DFT-PBEsol gives RbLi₂BrCl₂ [Immm] (uniaxial [010] strain of -0.8%) a strain energy per atom of 0.120 meV/atom and a σ_uniaxial (tensile > 0) of -0.204 GPa.
PET-OMat-S (machine-learned potential) predicts that IrCo₂Ni [I4/mmm] has a formation enthalpy of 0.03 eV/atom.
MACE-MPA-0 (machine-learned potential) gives Lu₂Bi₄O₉ [C2/m] a Hill-averaged shear modulus GH of 23.02 GPa, a Young's modulus (Voigt–Reuss–Hill average) of 63.28 GPa, an isotropic Poisson ratio (VRH) of 0.375, an aggregate compressional wave velocity VP of 3.521 km s⁻¹, a S-wave velocity of the polycrystalline material of 1.576 km s⁻¹ and an elastic-constant Debye temperature TD of 210.5 K.
DFT-PBEsol gives TiGe [Cmmm] a V/N of 15.6 Å^3/atom.
HISS gives ScCuHf₂N₄ [Cmcm] a calculated energy gap of 1.46 eV.
DFT (LDA) gives C₁₄H₄Se₁₂ [P2₁] (at the lattice parameters of C₁₄H₄S₁₂) an average electron effective mass of 3.51 m₀.
rSCAN predicts that LiZrPtGa [F4̄3m] has a calculated energy gap of 1.54 eV.
r2SCAN+D3(BJ) gives C₁₀H₈N₂S₂ [P2₁/c] (external pressure of 2 GPa) a V/N of 9.4 Å^3/atom. Experimentally, C10H8N2S2 (P21/c) at ambient pressure has a volume of 10.94 Å³/atom (153 K, diffraction).
MS2 gives BaPbTa₂O₆ [P4/mmm] (biaxial ε∥ = -1%, (001) plane) an electronic DOS in a window of about ±0.2 eV centered on the Fermi energy of 0.332 states/eV per atom.
DFT (r2SCAN) predicts that Ni2Al3 [P63/mmc] (at 6 GPa) has an electronic DOS in a window of about ±0.2 eV centered on the Fermi energy of 0.422 states/eV per atom.
TASK predicts that BaFeGeO₆ [P312] has an electronic DOS in a window of about ±0.2 eV centered on the Fermi energy of 0.536 states/eV per atom, a spin polarization around the Fermi energy of 98.15 % and a highest spin moment of any atom of 2.763 μB.
DFT (r2SCAN) predicts that Ti₃MoZn₂ [Cmmm] has a V/N of 15.5 Å^3/atom.
HSE06+D3 gives P [R-3m] (at 4 GPa) a V/N of 20.2 Å^3/atom. Experiment gives P (Cmce) at ambient pressure a volume of 19.03 Å³/atom (293 K, diffraction).
hybrid DFT (HSE06) gives MnPtCoAl [F4̄3m] an electronic DOS in a window of about ±0.2 eV centered on the Fermi energy of 0.275 states/eV per atom, a spin polarization around the Fermi energy of -0.29 %, a Hill-averaged shear modulus GH of 79.99 GPa, a Young's modulus (Voigt–Reuss–Hill average) of 204.2 GPa, an elastic stiffness constant C11 of 215.6 GPa and an elastic stiffness constant C12 of 120.3 GPa.
MACE-MPA-0 (machine-learned potential) predicts that PtAl2SnO6 [R3] has a lowest zone-center optical phonon frequency (negative if imaginary) of 77.64 cm⁻¹.
hybrid DFT (HSE06) predicts that Zr₄AuCu [I422] has an electronic DOS in a window of about ±0.2 eV centered on the Fermi energy of 0.924 states/eV per atom.
MACE-MPA-0 (machine-learned potential) gives CsGeO [I4/mmm] (remark: doubtful: it relaxed to a cell whose proportions differ from the given one's by over 8%) a V/N of 34.8 Å^3/atom.
hybrid DFT (HSE06) gives Ag3AsS4 [Pmn21] (+2.25% shear strain between [100] and [010]) a calculated energy gap of 1.72 eV.
PBEsol+SOC predicts that PoCl2 [Fm-3m] has a formation enthalpy of -0.51 eV/atom.
MS1 gives NbSiC2 [Pmc21] an electronic DOS in a window of about ±0.2 eV centered on the Fermi energy of 0.383 states/eV per atom.
DFT-PBEsol predicts that BeCuGaS₃ [Cc] has a calculated minimum direct energy gap of 1.667 eV.
hybrid DFT (HSE06) predicts that Ni₂RhAl₄ [R3̄m] has an electronic DOS in a window of about ±0.2 eV centered on the Fermi energy of 0.175 states/eV per atom.
rVV10 gives CBr2Te4 [Pna21] an average electron effective mass of 0.39 m₀.
hybrid DFT (HSE06) gives Cu₃Se₂ [R32] a lowest zone-center optical phonon frequency (negative if imaginary) of 102.5 cm⁻¹.
BEEF-vdW gives YNiS3 [Pnma] an electronic DOS in a window of about ±0.4 eV centered on the Fermi energy of 0.446 states/eV per atom.
evGW0@r2SCAN predicts that SrCa₂In₄O₉ [R32] has a calculated energy gap of 3.21 eV.
DFT-PBEsol predicts that BaNiO₃ [P6₃mc] (biaxial ε∥ = +2%, (101̄0) plane) has a c of 4.886 Å, a mass density of 6.080 g/cc, a mean NN distance of 2.052 Å, a minimum first-shell coordination distance d_min of Ba of 2.760 Å, a distance from barium to the furthest atom in its first coordination sphere of 3.610 Å and an out-of-plane strain normal to (101̄0) of -1.005 %. Experiment gives unstrained BaNiO3 (P63mc) c = 4.832 Å (powder, hexagonal).
DFT (r2SCAN) predicts that Mg₂ZnCoF₈ [P1̄] (applied [100]–[001] shear of +3.38%) has a magnetic moment per atom of 0.25 Bohr magnetons per atom.
SCAN predicts that C₆H₁₄N₈NiO₂ [P2₁/c] (external pressure of 8 GPa) (remark: doubtful) has a hole eff. mass (directional harmonic avg.) of 3.459 m₀.
DFT (r2SCAN) predicts that GeTiO₃ [I4/m] has an average electron effective mass of 0.89 m₀.
HSE06+D3 gives C₁₃H₆Cl₂N₃O₂ [P2₁/c] (biaxial ε∥ = -4.5%, (001) plane) a calculated minimum direct energy gap of 1.264 eV.
LDA+U gives Cs2UO2Cl4 [C2/m] (+0.75% biaxial strain in the (001) plane) (remark: doubtful) an average electron effective mass of 8.22 m₀.